Simulation summary

1. 3C-SiC (F-43m), +2% uniaxial strain along [001], other dimensions held: Tersoff (force field) (remark: without LO-TO splitting) highest-frequency Γ mode without LO–TO splitting 977 cm⁻¹; vs experiment: unstrained SiC (3C (zinc blende), F-43m): highest zone-centre phonon = 797.5 cm⁻¹ (292 K, FTIR reflectance)
2. hexagonal ordered Si$_{0.5}$Ge$_{0.5}$ (P6$_{3}$mc), -4.5% biaxial strain parallel to (11$\bar{2}$0): GGA-PBEsol (remark: without LO-TO splitting) highest-frequency Γ mode without LO–TO splitting 501 cm⁻¹; vs experiment: Si0.5Ge0.5 (diamond-type random alloy, Fd-3m): highest zone-centre phonon = 490 cm⁻¹ (film, 300 K, Raman scattering)
3. TiSi3O8 (Cmmm): GGA-PBEsol (remark: without LO-TO splitting) highest-frequency Γ mode without LO–TO splitting 897 cm⁻¹
4. Si2GeSn (P3m1), at 2 GPa: GGA-PBE (remark: without LO-TO splitting) highest-frequency Γ mode without LO–TO splitting 454 cm⁻¹
5. α-Bi$_{2}$Mg$_{3}$ (P$\bar{3}$m1): PBE+D3 (remark: without LO-TO splitting) highest-frequency Γ mode without LO–TO splitting 238 cm⁻¹
6. orthorhombic ordered MgSe$_{0.5}$Te$_{0.5}$ (Pmn2$_{1}$): r²SCAN (remark: without LO-TO splitting) highest-frequency Γ mode without LO–TO splitting 297 cm⁻¹
7. rhombohedral N$_{2}$SiZn (R3m): GGA-PBE (remark: without LO-TO splitting) highest-frequency Γ mode without LO–TO splitting 985 cm⁻¹
8. tetragonal Al$_{4}$CoIr$_{2}$Ni (P4/mmm): PET-OMat-S (machine-learned potential) (remark: without LO-TO splitting) highest-frequency Γ mode without LO–TO splitting 449 cm⁻¹
9. FeCoNi (P3m1): MACE-MPA-0 (machine-learned potential) (remark: without LO-TO splitting) highest-frequency Γ mode without LO–TO splitting 222 cm⁻¹
10. trigonal HfSSe (P$\bar{3}$m1), +3% biaxial strain parallel to (0001): PBE+D3(BJ) (remark: without LO-TO splitting) highest-frequency Γ mode without LO–TO splitting 303 cm⁻¹
11. tetradymite-type Sb2SeTe2 (R-3m), +3% uniaxial strain along [11-20]: PBE+D3(BJ) (remark: without LO-TO splitting) highest-frequency Γ mode without LO–TO splitting 176 cm⁻¹; vs experiment: unstrained Sb2SeTe2 (rhombohedral tetradymite-type, R-3m): highest zone-centre phonon = 168 cm⁻¹ (300 K, polarised micro-Raman)
12. SrPtSb (P-6m2): r²SCAN (remark: without LO-TO splitting) highest-frequency Γ mode without LO–TO splitting 186 cm⁻¹
13. trigonal IPb$_{2}$Sb (P3m1): PET-MAD-S 1.6 (machine-learned potential) (remark: without LO-TO splitting) highest-frequency Γ mode without LO–TO splitting 122 cm⁻¹
14. Ti2Ag (I4/mmm), on the lattice of Zr2Ag: PET-MAD-S 1.6 (machine-learned potential) (remark: without LO-TO splitting) highest-frequency Γ mode without LO–TO splitting 235 cm⁻¹
15. tetragonal H$_{6}$K$_{2}$PbSn (P4/mmm): PET-MAD-S 1.6 (machine-learned potential) (remark: without LO-TO splitting) highest-frequency Γ mode without LO–TO splitting 960 cm⁻¹
16. zinc-blende AsGa: GFN1-xTB (tight binding) (remark: without LO-TO splitting) highest-frequency Γ mode without LO–TO splitting 212 cm⁻¹; vs experiment: highest zone-centre phonon = 269.1 cm⁻¹ (polycrystal, 295 K, micro-Raman)